N12 gives the (100) surface of CaNi2O5 in Pmmn (8.9 Å film) (remark: doubtful: the cells may be in different spin or electronic states, so their differences needn't come from the stated change) a DOS within ~0.2 eV of E_F of 0.404 states/eV per atom, a spin polarization near the Fermi level of -47.41 % and a maximum atom-resolved spin moment of 0.580 μB.

r2SCAN predicts that neutral interstitial H in rhombohedral TiNb3C2N2 in R3m (32-atom cell, from the pure elements) has a ΔE_f of 1.70 eV.

PBEsol predicts that the (11-20) surface plane of hexagonal ordered Hf0.5Zr0.5N in P-6m2 (6.3 Å film) has a DOS within ~0.2 eV of E_F of 0.594 states/eV per atom.

HSE06 gives the (11-20) surface plane of rhombohedral SrIrCuZn intermetallic in R3m (8.6 Å film) a theoretical VBM–CBM gap of 0.00 eV.

HSE06 predicts that a neutral O interstitial in BaCu in R-3m (28-atom cell) (remark: doubtful: the average over energy may be far from the value at the Fermi level itself, and can even change the other way) has a DOS within ~0.4 eV of E_F of 0.584 states/eV per atom.

r²SCAN+rVV10 gives the (11-20) surface plane of rhombohedral CoCuSn4 intermetallic in R-3m (8.8 Å film) a surface energy per unit area of 0.87 J/m2.

PBEsol gives monoclinic SrSbO2Cl in P2_1/m a V/N of 20.8 Å³/atom.

r2SCAN predicts that monoclinic TiPt4Au4 intermetallic in Cm has an average distance from Pt to its 12 nearest neighbors of 2.840 angstrom and an average distance from Au to its 12 nearest neighbors of 2.855 angstrom.

r2SCAN gives orthorhombic Bi4SO3Te2 in C222 (remark: doubtful: the cell and its end members may not have kept one structure) an E_mix (ref. Bi2O2Te and Bi2S2Te, both I4/mmm) of 93.79 meV/atom.

r2SCAN gives the (10-10) surface plane of hexagonal MgSc2N (magnesium scandium nitride) in P6_3/mmc (5.5 Å film) a surface energy per unit area of 1.36 J/m2.

r2SCAN predicts that a Se atom occupying a Cl lattice site in rhombohedral Rb2AgCrCl6 (rubidium silver chromium chloride) in R-3 (1 in 18) (remark: doubtful) has a net spin magnetization integrated over the cell of 8 μB and a maximum atom-resolved spin moment of 2.856 μB.

r2SCAN predicts that La4Ti3O12 in R-3 has an a of 5.562 angstrom and a unit cell dimension c of 26.21 angstrom. As measured, La4Ti3O12 (R-3) has a = 5.561, c = 26.24 Å (neutron powder diffraction refinement).

r²SCAN+rVV10 predicts that the (110) surface plane of cubic Rb3CoH6 (rubidium cobalt hydride) in Fm-3m (8.9 Å film) has a surface energy per unit area of 0.53 J/m2.

HSE06 gives a Cu atom occupying a Zn lattice site (site 2 of 2) in monoclinic BeZnTe2 (beryllium zinc telluride) in Cm (1 in 8) (remark: doubtful: it includes the strain energy of another functional's geometry) an energy of substitution of 1.46 eV.

HSE06 predicts that the (001) surface plane of tetragonal Fe4Pd4Ni intermetallic in I4/mmm (5.4 Å film) (remark: doubtful: the run may have ended in a false, metastable or unconverged electronic or spin state) has a DOS within ~0.2 eV of E_F of 0.307 states/eV per atom and a spin polarization near the Fermi level of -14.12 %.

HISS gives the (100) surface plane of tetragonal Sr2CuOsO6 (strontium copper osmium oxide) in I4/m (8.0 Å film) (remark: doubtful: this k-mesh is coarse for a metal) an ionization potential of 5.09 eV.

r2SCAN gives a neutral Al-site vacancy (site 1 of 4) in orthorhombic Al7As4Sb3 in Imm2 (28-atom cell, from the pure elements) a ΔE_f of 3.90 eV.

N12-SX predicts that orthorhombic Hf2Ti2N (hafnium titanium nitride) in Cmmm has a DOS within ~0.4 eV of E_F of 0.417 states/eV per atom.

PBEsol gives tetragonal ordered YIn0.25Ga0.75Al2 in I4/mmm an aggregate compressional wave velocity V_P of 5.596 km s⁻¹, an isotropic aggregate V_S of 3.417 km s⁻¹ and a Debye temperature from elastic wave velocities of 420.2 K.

HSE06 predicts that a neutral Pd-site vacancy (site 4 of 5) in tetragonal ScNbPd14 intermetallic in P4/mmm (32-atom cell) has a DOS within ~0.4 eV of E_F of 0.543 states/eV per atom.

PBEsol predicts that the (110) surface of Ni7Zn3 in C2/m (10.3 Å film) has a DOS within ~0.2 eV of E_F of 1.089 states/eV per atom, a spin polarization near the Fermi level of -48.23 % and a maximum atom-resolved spin moment of 0.531 μB.

r2SCAN predicts that monoclinic Mg4RuRhIrAu in P2/m has an average distance from Rh to its 8 nearest neighbors of 2.706 angstrom and an average distance from Ru to its 8 nearest neighbors of 2.705 angstrom.

r²SCAN+rVV10 gives a substitutional Re impurity in cubic chromium in Im-3m (1 in 32) (remark: doubtful) a DOS within ~0.4 eV of E_F of 0.237 states/eV per atom, a spin polarization near the Fermi level of 12.13 %, a net spin magnetization integrated over the cell of 0.324 μB and a maximum atom-resolved spin moment of 2.487 μB.

rev-vdW-DF2 gives an In atom occupying a Mo lattice site in hexagonal NbMoS2Se2 in P-6m2 (1 in 4) a DOS within ~0.4 eV of E_F of 0.704 states/eV per atom.